{"compound": "intermetallic Li3Mg", "space_group": "Fm-3m, cubic", "method": "WC", "DOS within ~0.2 eV of E_F [states/eV per atom]": 0.537, "mean magnitude of the group velocity on the Fermi surface [10⁵ m/s]": 7.363, "modulus of rigidity (Hill average) [GPa]": 7.02, "E_VRH [GPa]": 18.73, "second-order elastic constant C11 [GPa]": 20.39, "second-order elastic constant C12 [GPa]": 18.01}
{"compound": "ordered Hf0.5Ti0.5Tl2Al3", "space_group": "I-42m, tetragonal", "method": "PET-MAD-S 1.6 (machine-learned potential)", "frequency of the lowest Γ-point optical mode (negative values denote imaginary frequencies) [cm-1]": 48.96}
{"compound": "calcium scandium iron sulfide (CaSc2FeS6)", "space_group": "R-3, rhombohedral", "method": "SCAN", "remark": "doubtful: it includes the strain energy of another functional's geometry", "formation enthalpy [eV per atom]": -1.52}
{"compound": "3R-TaS2", "system": "+1% biaxial strain parallel to (0001)", "expt.": "unstrained TaS2 (Fmm2): volume = 35.06 Å³/atom (diffraction)", "method": "BEEF-vdW", "V/N [Å3/atom]": 21.5}
{"compound": "intermetallic Pd2AgCu2In", "space_group": "P-6m2, hexagonal", "method": "WC", "DOS within ~0.2 eV of E_F [states/eV per atom]": 0.360}
{"compound": "Cu6CAs2", "space_group": "P-31m", "system": "at 10 GPa", "method": "HSE03", "DOS within ~0.2 eV of E_F [states/eV per atom]": 0.099}
{"compound": "Co5Al6", "space_group": "Immm", "system": "-0.8% uniaxial strain along [100]", "method": "r2SCAN", "largest Al–ligand distance in the first coordination shell [Å]": 2.946, "average lateral strain [%]": 0.161}
{"compound": "intermetallic UCoAl", "space_group": "P-62m, hexagonal", "system": "+0.75% biaxial strain parallel to (0001)", "method": "PBEsol", "spin polarisation of the electronic states near the Fermi level [%]": 50.61, "avg. in-plane stress (+ = tension) [GPa]": 1.242}
{"compound": "intermetallic ScIr2Ga4", "space_group": "R-3m, rhombohedral", "method": "r2SCAN", "bulk elastic modulus [GPa]": 155}
{"compound": "indium tin oxide (InSnO3)", "space_group": "P-31m, trigonal", "system": "-0.8% biaxial strain parallel to (0001)", "method": "PBEsol", "50th-percentile optical transition energy [eV]": 5.676, "E(ε) − E(0) [meV/atom]": 1.271, "avg. in-plane stress (+ = tension) [GPa]": -1.409}
{"compound": "Xe", "space_group": "Fm-3m", "system": "at 4 GPa", "expt.": "Xe (fcc, Fm-3m) at ambient pressure: bulk modulus = 3.6 GPa", "method": "r²SCAN+D3(BJ)", "bulk elastic modulus [GPa]": 23}
{"compound": "Sr2SeI2", "space_group": "P-3m1", "method": "rev-vdW-DF2", "bulk elastic modulus [GPa]": 18}
{"compound": "intermetallic ZrHf4Co", "space_group": "P4/mmm, tetragonal", "system": "-2.4% [001] uniaxial strain", "method": "SevenNet-l3i5 (machine-learned potential)", "V/N [Å3/atom]": 20.0}
{"compound": "ordered HgGe0.5Si0.5P2", "space_group": "I-4, tetragonal", "method": "HSE06", "formation enthalpy [eV per atom]": -0.07}
{"compound": "ordered Ca3Sn0.5Si0.5O", "space_group": "P4/mmm, tetragonal", "method": "B1WC", "calculated E_g (direct) [eV]": 0.547}
{"compound": "calcium magnesium copper arsenide (Ca3Mg2Cu2As4)", "space_group": "P-3m1, trigonal", "method": "SevenNet-l3i5 (machine-learned potential)", "V/N [Å3/atom]": 21.6}
{"compound": "beta-Cu2As2O7", "system": "-0.8% [001] uniaxial strain", "expt.": "unstrained Cu2As2O7 (monoclinic): density = 4.67 g/cm³", "method": "r2SCAN", "lattice parameter along the a axis [Å]": 7.184, "cell parameter along the b axis [Å]": 8.271, "unit-cell parameter c [Å]": 4.868, "mass density [g/cm^3]": 4.774, "mean distance to the closest neighbouring atom [Å]": 1.729, "shortest Cu–neighbor distance in the first coordination shell [Å]": 1.920}
{"compound": "SrO2", "space_group": "I4/mmm", "system": "at 6 GPa", "method": "LDA", "effective mass of electrons [m0]": 0.54}
{"compound": "Pd3RuGe2Si2", "space_group": "P4mm, tetragonal", "method": "MS0", "magnetic moment [μ_B/atom]": 0.07}
{"compound": "platinum palladium arsenide (PtPd5As)", "space_group": "P4/mmm, tetragonal", "system": "+0.75% biaxial strain parallel to (001)", "method": "TM", "V/N [Å3/atom]": 15.5}
{"compound": "hcp Ar", "space_group": "P63/mmc", "system": "at 2 GPa", "expt.": "Ar (solid, Fm-3m) at ambient pressure: electron mass = 0.45 m_e (from Wannier series of methyl iodide impurity, impurity absorption spectra)", "method": "r²SCAN+D3(BJ)", "effective mass of electrons [m0]": 0.50}
{"compound": "Mn4CuC2As", "space_group": "P-6m2", "method": "HSE06", "remark": "doubtful", "bulk elastic modulus [GPa]": 62}
{"compound": "lead tin sulfide (Pb4Sn3S7)", "space_group": "Imm2, orthorhombic", "method": "r2SCAN", "formation enthalpy [eV per atom]": -0.57}
{"compound": "Y2MnNi4P3", "space_group": "P-4m2", "method": "MACE-MPA-0 (machine-learned potential)", "second-order elastic constant C44 [GPa]": 71.29, "ν_VRH": 0.311, "isotropic aggregate V_P [km/s]": 5.928, "isotropic aggregate V_S [km/s]": 3.106, "elastic Debye temperature θ_D [K]": 424.1}
{"compound": "intermetallic RhRu5", "space_group": "Cmmm, orthorhombic", "method": "r²SCAN+SOC", "DOS within ~0.2 eV of E_F [states/eV per atom]": 1.011}
{"compound": "lithium molybdenum selenide (Li2MoSe4)", "space_group": "Fd-3m, cubic", "method": "GW (G0W0@HSE06)", "calculated VBM–CBM gap [eV]": 1.43}
{"compound": "AgCNS", "space_group": "C2/c", "system": "-1% biaxial strain in the (100) plane", "method": "PBEsol", "remark": "doubtful: it relaxed to a cell whose proportions differ from the given one's by over 8%", "effective mass of electrons [m0]": 0.65}
{"compound": "intermetallic YAgAl", "space_group": "P-6m2, hexagonal", "method": "PBEsol", "frequency of the lowest Γ-point optical mode (negative values denote imaginary frequencies) [cm-1]": 68.30}
{"compound": "intermetallic Ba2PtCu", "space_group": "R3m, rhombohedral", "method": "r2SCAN", "formation enthalpy [eV per atom]": -0.49}
{"compound": "Hf2VS6", "space_group": "R-3", "method": "r²SCAN+D3(BJ)", "remark": "doubtful: it includes the strain energy of another functional's geometry", "formation enthalpy [eV per atom]": -1.56}
{"compound": "Ruddlesden–Popper Ti3Sr4O10", "system": "external pressure of 12 GPa", "method": "r2SCAN", "effective mass of electrons [m0]": 0.62}
{"compound": "intermetallic TaSn2", "space_group": "Fddd, orthorhombic", "method": "r²SCAN-L", "remark": "doubtful: it includes the strain energy of another functional's geometry", "formation enthalpy [eV per atom]": 0.03}